{"compound": "MgYCu2", "space_group": "No. 194", "method": "DFT-PBEsol", "volumetric mass density [g/cm³]": 5.516, "mean nearest-neighbour distance [Å]": 2.702, "lattice parameter a [Å]": 4.493, "c [Å]": 8.276, "average of the 8 shortest interatomic distances from the Y site [Å]": 2.888}
{"compound": "Cd3Mg2Se2Te3", "space_group": "R3m", "method": "DFT-r2SCAN", "volumetric mass density [g/cm³]": 4.821, "mean nearest-neighbour distance [Å]": 2.707, "lattice parameter a [Å]": 4.491, "c [Å]": 54.82, "average of the 4 shortest interatomic distances from the Mg site [Å]": 2.747}
{"compound": "RbYS2", "space_group": "No. 164", "method": "DFT-r2SCAN", "volumetric mass density [g/cm³]": 3.574, "mean nearest-neighbour distance [Å]": 2.920, "lattice parameter a [Å]": 4.036, "c [Å]": 7.853, "average of the 6 shortest interatomic distances from the Y site [Å]": 2.771}
{"compound": "ZrInSb2", "space_group": "Amm2", "method": "DFT-r2SCAN", "volumetric mass density [g/cm³]": 7.426, "mean nearest-neighbour distance [Å]": 2.919, "lattice parameter a [Å]": 4.322, "cell length b [Å]": 4.030, "c [Å]": 11.55, "average of the 7 shortest interatomic distances from the In site [Å]": 2.973}
{"compound": "BaCa3Si8", "space_group": "No. 155", "method": "DFT-r2SCAN", "volumetric mass density [g/cm³]": 2.971, "mean nearest-neighbour distance [Å]": 2.625, "lattice parameter a [Å]": 9.201, "c [Å]": 11.03, "average distance d_avg from Ba to the 8 nearest atoms [Å]": 3.302, "average distance d_avg from Ca to the 8 nearest atoms [Å]": 3.221}
{"compound": "Ni2Al3In", "space_group": "No. 224", "method": "DFT-r2SCAN", "volumetric mass density [g/cm³]": 5.370, "mean nearest-neighbour distance [Å]": 2.505, "lattice parameter a [Å]": 5.786, "average distance d_avg from In to the 4 nearest atoms [Å]": 2.505, "average distance d_avg from Al to the 4 nearest atoms [Å]": 2.505}
{"compound": "Al4GaN5", "space_group": "No. 71", "method": "DFT-HSE06", "volumetric mass density [g/cm³]": 4.883, "mean nearest-neighbour distance [Å]": 2.018, "lattice parameter a [Å]": 2.876, "cell length b [Å]": 4.068, "c [Å]": 14.39, "average of the 6 shortest interatomic distances from the Al site [Å]": 2.028}
{"compound": "CsCu4P3", "space_group": "No. 166", "method": "DFT-r2SCAN", "volumetric mass density [g/cm³]": 5.377, "mean nearest-neighbour distance [Å]": 2.433, "lattice parameter a [Å]": 3.844, "c [Å]": 34.75, "average of the 6 shortest interatomic distances from the Cs site [Å]": 3.525}
{"compound": "Ba4Te3O", "space_group": "No. 221", "method": "DFT-r2SCAN", "volumetric mass density [g/cm³]": 4.934, "mean nearest-neighbour distance [Å]": 3.417, "lattice parameter a [Å]": 6.834, "average distance d_avg from O to the 6 nearest atoms [Å]": 3.417, "average distance d_avg from Te to the 6 nearest atoms [Å]": 3.417}
{"compound": "BiInSb2Se6", "space_group": "No. 8", "method": "r²SCAN+D3(BJ)", "volumetric mass density [g/cm³]": 6.319, "mean nearest-neighbour distance [Å]": 2.753, "lattice parameter a [Å]": 19.50, "cell length b [Å]": 4.029, "c [Å]": 7.014, "β (conventional cell) [degrees]": 96.92}
{"compound": "CdPt5As", "space_group": "No. 123", "method": "DFT-r2SCAN", "volumetric mass density [g/cm³]": 16.86, "mean nearest-neighbour distance [Å]": 2.604, "lattice parameter a [Å]": 3.981, "c [Å]": 7.226, "average of the 8 shortest interatomic distances from the As site [Å]": 2.519}
{"compound": "Sn2Cd3SSe4", "space_group": "Imm2", "method": "DFT-PBEsol", "volumetric mass density [g/cm³]": 5.192, "mean nearest-neighbour distance [Å]": 2.599, "lattice parameter a [Å]": 4.134, "cell length b [Å]": 25.85, "average of the 4 shortest interatomic distances from the Sn site [Å]": 2.972}
{"compound": "RbNaAuBi", "space_group": "Ama2", "method": "DFT-r2SCAN", "volumetric mass density [g/cm³]": 6.281, "mean nearest-neighbour distance [Å]": 3.060, "lattice parameter a [Å]": 6.748, "cell length b [Å]": 7.603, "c [Å]": 10.60, "average of the 15 shortest interatomic distances from the Na site [Å]": 3.927}
{"compound": "AgTi", "space_group": "No. 187", "method": "DFT-r2SCAN", "volumetric mass density [g/cm³]": 7.483, "mean nearest-neighbour distance [Å]": 2.864, "lattice parameter a [Å]": 2.919, "c [Å]": 14.05, "average of the 12 shortest interatomic distances from the Ag site [Å]": 2.921}
{"compound": "AgInAu", "space_group": "No. 46", "method": "DFT-PBEsol", "volumetric mass density [g/cm³]": 12.20, "mean nearest-neighbour distance [Å]": 2.772, "lattice parameter a [Å]": 5.520, "cell length b [Å]": 7.830, "c [Å]": 5.287, "average of the 15 shortest interatomic distances from the Au site [Å]": 3.230}
{"compound": "CoPd2Si6", "space_group": "No. 164", "method": "DFT-r2SCAN", "volumetric mass density [g/cm³]": 5.562, "mean nearest-neighbour distance [Å]": 2.363, "lattice parameter a [Å]": 3.900, "c [Å]": 9.977, "average of the 8 shortest interatomic distances from the Pd site [Å]": 2.474}
{"compound": "Ru3LiSi2", "space_group": "P4/mmm", "method": "DFT-r2SCAN", "volumetric mass density [g/cm³]": 8.206, "mean nearest-neighbour distance [Å]": 2.475, "lattice parameter a [Å]": 2.912, "c [Å]": 8.741, "average of the 14 shortest interatomic distances from the Li site [Å]": 2.716}
{"compound": "MoRu", "space_group": "Pm-3m", "method": "DFT-PBEsol", "volumetric mass density [g/cm³]": 11.24, "mean nearest-neighbour distance [Å]": 2.664, "lattice parameter a [Å]": 3.076, "average of the 8 shortest interatomic distances from the Mo site [Å]": 2.664}
{"compound": "cubic perovskite calcium zirconium oxide", "method": "DFT-HSE06", "volumetric mass density [g/cm³]": 4.312, "mean nearest-neighbour distance [Å]": 2.221, "lattice parameter a [Å]": 4.102, "average of the 6 shortest interatomic distances from the Zr site [Å]": 2.051, "measured": "a = 4.02 Å (diffraction); CaZrO3 (perovskite type, Pnma): density = 4.621 g/cm³ (X-ray cell volume)"}
{"compound": "RbAuSe2O8", "space_group": "No. 2", "method": "DFT-r2SCAN", "volumetric mass density [g/cm³]": 4.863, "mean nearest-neighbour distance [Å]": 1.788, "lattice parameter a [Å]": 4.342, "cell length b [Å]": 5.238, "c [Å]": 9.201, "average distance d_avg from Se to the 4 nearest atoms [Å]": 1.661}
{"compound": "InAl2P2Sb", "space_group": "No. 44", "method": "DFT-r2SCAN", "volumetric mass density [g/cm³]": 3.955, "mean nearest-neighbour distance [Å]": 2.452, "lattice parameter a [Å]": 4.091, "cell length b [Å]": 12.44, "c [Å]": 5.815, "average of the 4 shortest interatomic distances from the Sb site [Å]": 2.704}
{"compound": "AlGa3N2Sb2", "space_group": "No. 156", "method": "DFT-r2SCAN", "volumetric mass density [g/cm³]": 5.533, "mean nearest-neighbour distance [Å]": 2.246, "lattice parameter a [Å]": 3.144, "c [Å]": 17.79, "average of the 4 shortest interatomic distances from the Sb site [Å]": 3.043}
{"compound": "Y4Hf3ZrAs4", "space_group": "No. 12", "method": "DFT-r2SCAN", "volumetric mass density [g/cm³]": 8.086, "mean nearest-neighbour distance [Å]": 2.915, "lattice parameter a [Å]": 5.759, "cell length b [Å]": 15.88, "c [Å]": 5.758, "β (conventional cell) [degrees]": 90.35}
{"compound": "TlHGeF6", "space_group": "No. 1", "method": "DFT-PBEsol", "volumetric mass density [g/cm³]": 4.604, "mean nearest-neighbour distance [Å]": 1.670, "average of the 6 shortest interatomic distances from the Ge site [Å]": 1.837}